Simulation summary

HfV4Se10 (P-3m1) by DFT (r2SCAN) → net spin moment 0.29 μ_B/atom
intermetallic ScZn2 (P-62m) by SevenNet-0 (machine-learned potential) (remark: doubtful: it relaxed to a cell whose proportions differ from the given one's by over 8%; without LO-TO splitting) → highest phonon wavenumber at q = 0 (without LO–TO splitting) 175 cm-1
yttrium gold sulfide (YAuS2) (R-3m) by WC → volume per atom 26.0 Å³ per atom
indium aluminum gallium phosphide (In3Al2GaP6) (C2/m) by hybrid DFT (HSE06) → volume per atom 18.4 Å³ per atom
barium tin tungsten oxide (BaSnWO6) (P312) by DD-RSH-CAM → calculated band gap 5.39 eV
CuGeSiP3 (Cm) by DFT (r2SCAN) → volume per atom 18.5 Å³ per atom
Ba3SrTaNbO9 (P3m1) by BEEF-vdW → electron effective mass m* 1.04 m0
CaGe2O5 (P-1), +2% biaxial strain in the (100) plane by PET-OMat-S (machine-learned potential) → E(ε) − E(0) 7.571 meV atom⁻¹, avg. in-plane stress (+ = tension) 4.995 GPa
gallium aluminum antimonide (Ga2AlSb3) (C222) by DFT-PBEsol → volume per atom 28.8 Å³ per atom
intermetallic CaLaRu2Sn2 (P4mm) by DFT-PBEsol → volume per atom 23.7 Å³ per atom
Zn2SnSiAs4 (I-42m) by MACE-MPA-0 (machine-learned potential) → Voigt–Reuss–Hill shear modulus 28.26 GPa, E_VRH 74.23 GPa, c11 89.30 GPa, c12 52.99 GPa, c13 53.23 GPa, c33 99.44 GPa
gallium sulfide (Ga2S3) (Pbcn) by DFT (LDA) → volume per atom 17.1 Å³ per atom [measured: Ga2S3 (Cc): volume = 21.34 Å³/atom (294 K, diffraction)]
Cd2Zn3S2Se3 (Imm2), -2.25% uniaxial strain along [010] by Stillinger-Weber (force field) → E(ε) − E(0) 3.315 meV atom⁻¹, uniaxial stress σ (positive in tension) -1.962 GPa
magnesium cadmium oxide (MgCdO2) (R3m) by WC → electron effective mass m* 0.18 m0
ZrTi3S8 (R-3m), at 1.5 GPa by DFT-PBEsol → volume per atom 19.0 Å³ per atom
gold tantalum telluride (Au3TaTe4) (P-43m) by DFT-PBEsol → calculated band gap 1.09 eV
rock salt HfC (Fm-3m) by DFT-PBEsol → density of states within about 0.2 eV of the Fermi energy 0.144 states/eV per atom
vanadium molybdenum silicide (V2MoSi2) (P4/mbm) by DFT (r2SCAN) → bulk resistivity at room temperature 57.3 micro-ohm cm
Ga3Al2As3P2 (Cm), +2.25% shear strain between [001] and [010] by hybrid DFT (HSE06) (remark: without LO-TO splitting) → highest phonon wavenumber at q = 0 (without LO–TO splitting) 435 cm-1
intermetallic MgZr2Sn (P4/mmm) by OFR2 → density of states within about 0.2 eV of the Fermi energy 0.776 states/eV per atom, average Fermi velocity 4.168 10⁵ m/s
MnFe2Al (Fm-3m) by DFT (r2SCAN) (remark: not the ground state) → ΔH_f -0.03 eV/atom
Ni2GaSi (P63/mmc) by vdW-DF2 → ΔH_f -0.08 eV/atom
gold copper antimonide (AuCu4Sb) (F-43m) by HSEsol → volume per atom 14.2 Å³ per atom
rubidium magnesium arsenide (RbMg4As3) (P4/mmm), on the lattice of RbMg4Sb3 by HSE03 → calculated minimum direct band gap 1.464 eV
sodium lutetium sulfide (NaLuS2) (R-3m), -3% biaxial strain in the (0001) plane by OFR2 → volume per atom 20.2 Å³ per atom [measured: unstrained NaLuS2 (R-3m): volume = 21.49 Å³/atom (293 K, diffraction)]
LiVCoAl (F-43m) by revPBE0 → calculated band gap 1.60 eV
strontium telluride (SrTe) (P63/mmc), at 4.5 GPa by DFT (LDA) (remark: without LO-TO splitting) → highest phonon wavenumber at q = 0 (without LO–TO splitting) 185 cm-1
intermetallic Mg6CuAl (Amm2) by DFT-PBEsol (remark: doubtful) → density of states within about 0.2 eV of the Fermi energy 0.311 states/eV per atom
calcium copper carbide (CaCu2C2) (Fddd) by hybrid DFT (HSE06) → ΔH_f 0.88 eV/atom
Zn3SeTe2 (I-4m2) by DFT-PBEsol (remark: doubtful) → relative permittivity ε_r (electronic contribution, averaged over directions) 8.772, isotropic average of the lattice thermal conductivity tensor at room temperature 11.58 W/mK, lattice thermal conductivity perpendicular to the c axis at room temperature 12.57 W/mK, orientation-averaged phonon thermal conductivity at room temperature for isotopically pure material 11.99 W/mK, directionally averaged long-wavelength refractive index 2.962
Ba3SSe2 (C2/c) by DFT (r2SCAN) (remark: without LO-TO splitting) → highest phonon wavenumber at q = 0 (without LO–TO splitting) 185 cm-1
silver copper indium selenide (AgCuIn2Se4) (I-4), at 4 GPa by PBEsol0 → calculated band gap 1.48 eV [measured: AgCuIn2Se4 (alloy, I-42d): band gap = 1.09 eV (film, 300 K, optical transmission)]